| Compound | Space group | Case | Theory | Remark | Average volume per atom [Å^3/atom] | measured |
|---|---|---|---|---|---|---|
| RuMnVTi | P4mm, No. 99 | - | PET-OMat-S (machine-learned potential) | - | 13 | - |
| NiCoFe2 | P4mm, No. 99 | +3% uniaxial strain along [110] | MEAM (force field) | - | 12 | - |
| tetragonal AuCsI3 | I4/mmm, No. 139 | +2.4% biaxial strain in the (100) plane | PBE | - | 46 | unstrained AuCsI3 (I4/mmm): volume = 41.49 Å³/atom (297 K, diffraction) |
| SnO2 (tin dioxide) | P6_422, No. 181 | - | MACE-MPA-0+D3(BJ) (machine-learned potential) | - | 23 | SnO2 (P42/mnm): volume = 11.91 Å³/atom (diffraction) |
| wurtzite CdS | P63mc | - | rVV10 | - | 26 | volume = 25.12 Å³/atom (diffraction) |
| Gd2Y2Fe3C6 | R-3m | - | PBE+U | - | 15 | - |
| HgSrPBr | Pmm2, No. 25 | +2% uniaxial strain along [001] | PBE | - | 32 | - |
| RuMgP2 | R3m, No. 160 | at 1 GPa | PBE | - | 21 | - |
| SiGe | P3m1 | at 1 GPa | GFN1-xTB (tight binding) | - | 23 | - |
| CrSO6 | P4mm, No. 99 | - | PET-OMat-S (machine-learned potential) | - | 14 | - |
| Nb2AlScO8 | C222, No. 21 | - | PBEsol | - | 12 | - |
| Co3TaTi2 | Cm, No. 8 | -1.6% uniaxial strain along [001] | EAM (force field) | - | 14 | - |
| Al3Sc4N7 | R-3m, No. 166 | -2% biaxial strain in the (0001) plane | MACE-MPA-0+D3(BJ) (machine-learned potential) | - | 10 | - |
| MoVTi2N4 | Cm, No. 8 | +3.6% biaxial strain in the (010) plane | GFN1-xTB (tight binding) | - | 9 | - |
| Ru2TaBa3O9 | P4/mmm, No. 123 | - | r2SCAN | not the ground state | 13 | - |
| Al2GaIn2P5 | Cm, No. 8 | -3% biaxial strain in the (001) plane | GFN1-xTB (tight binding) | - | 23 | - |